Formula, Space group, Case, Theory, Remark, Result, measured
tetragonal perovskite TiBaO3, -, "(001) biaxial strain, ε = +0.5%", PW91, -, strain energy 0.435 meV/atom; average of the two in-plane principal stresses (tension taken as positive) 1.401 GPa, -
rhombohedral TiCdO3, "R-3c, no. 167", -, SevenNet-0 (machine-learned potential), -, volume per atom 11.5 Å^3/atom, TiCdO3 (Pna21): volume = 11.03 Å³/atom (diffraction)
cubic Zn8Co5, "I-43m, no. 217", -, PET-OMat-S (machine-learned potential), -, K0 123 GPa, -
hexagonal InGaO3, P63/mmc, -, PBEsol, without LO-TO splitting, highest phonon wavenumber at q = 0 (without LO–TO splitting) 653 1/cm, -
HfSnGeSiS8, P2, -, PBEsol, -, volume per atom 19.5 Å^3/atom, -
orthorhombic Zr2ScKO6, "Amm2, no. 38", pressurized to 8 GPa, PBEsol, -, lattice parameter along the a axis 8.107 angstrom; b-axis lattice constant 5.602 angstrom; c-axis length 5.811 angstrom; calculated density 4.562 g cm⁻³; avg. NN distance rNN 2.066 angstrom; shortest K–X distance (X in the first shell) 2.803 angstrom, -
cubic VMg4N4, "P-43m, no. 215", "(001) biaxial strain, ε = -2.4%", PBE, -, density of states within about 0.2 eV of the Fermi energy 0.309 states/eV per atom; spin polarisation in the vicinity of the Fermi level 99.74 %; largest atomic spin magnetic moment 0.789 Bohr magnetons, -
K2TiAs2, Ibam, -, PET-OMAD-S (machine-learned potential), -, K0 23 GPa, -
hexagonal ordered Ta0.5Nb0.5C, "P-6m2, no. 187", -, PBEsol, -, E_form -0.44 eV per atom, -
orthorhombic Ti2LaKO6, "Pmm2, no. 25", "+2.4% [001] uniaxial strain, lateral dimensions fixed", PBE, -, avg. NN distance rNN 2.056 angstrom; shortest Ti–X distance (X in the first shell) 1.831 angstrom; maximum distance from Ti to its first-shell neighbors 2.291 angstrom, -
HgSnSeTe, -, 2D form, PET-OMat-S (machine-learned potential), doubtful: it includes the strain energy of another functional's geometry, E_form -0.16 eV per atom, -
tetragonal ordered Hf0.2Ti0.8N, "I4/m, no. 87", -0.8% uniaxial deformation along [100], PET-OMat-S (machine-learned potential), -, volume per atom 10.1 Å^3/atom, -